We ran DFT-HSE06 on LaPtI (P213) and found that its calculated minimum direct band gap is 2.64 eV. We ran DFT-HSE06 on chalcopyrite MgGeAs2 and found that its calculated minimum direct band gap is 1.51 eV and its calculated band gap with SOC is 1.45 eV. We ran DFT-HSE06 on bixbyite Sc2O3 and found that its calculated minimum direct band gap is 5.69 eV. Experiment gives Sc2O3 (Ia-3) a band gap of 6.3 eV. We ran HSE06+D3 on Cu2SnTeSe2 (Cmc21) and found that its calculated minimum direct band gap is 0.72 eV, its theoretical density is 6.13 g/cm3 and its energy above the convex hull of competing phases is 23 meV/atom. When Mn2FeTaO6 (R3) is calculated with r²SCAN+U, the calculated minimum direct band gap is 1.92 eV. We ran DFT-HSE06 on RbLiZn2O3 (P42/mnm) and found that its calculated minimum direct band gap is 3.65 eV and its calculated band gap with SOC is 3.65 eV. We ran DFT-HSE06 on Na2PbO3 (C2/c) and found that its calculated minimum direct band gap is 2.13 eV, its calculated band gap with SOC is 1.90 eV, its theoretical density is 6.55 g/cm3 and its energy above the convex hull of competing phases is 46 meV/atom. We ran DFT-HSE06 on fergusonite LuTaO4 (C2/c) and found that its calculated minimum direct band gap is 5.91 eV, its calculated band gap with SOC is 5.74 eV, its theoretical density is 9.78 g/cm3 and its energy above the convex hull of competing phases is 8 meV/atom. In experiments on LuTaO4 (phase not stated), the density is 9.75 g/cm³. We ran DFT-HSE06 on Ag2HgGeS4 (Pc) and found that its calculated minimum direct band gap is 1.53 eV and its calculated band gap with SOC is 1.52 eV. When Ba2HgO3 (R-3m) is calculated with DFT-HSE06, the calculated minimum direct band gap is 3.56 eV, the theoretical density is 6.39 g/cm3 and the energy above the convex hull of competing phases is 10 meV/atom. We ran DFT-HSE06 on calcite-type InBO3 and found that its calculated minimum direct band gap is 5.21 eV, its theoretical density is 5.50 g/cm3 and its energy above the convex hull of competing phases is -81 meV/atom. We ran DFT-HSE06 on ZnAl2Se2S2 (C2) and found that its calculated minimum direct band gap is 3.57 eV, its calculated band gap with SOC is 3.46 eV, its theoretical density is 3.56 g/cm3 and its energy above the convex hull of competing phases is 13 meV/atom.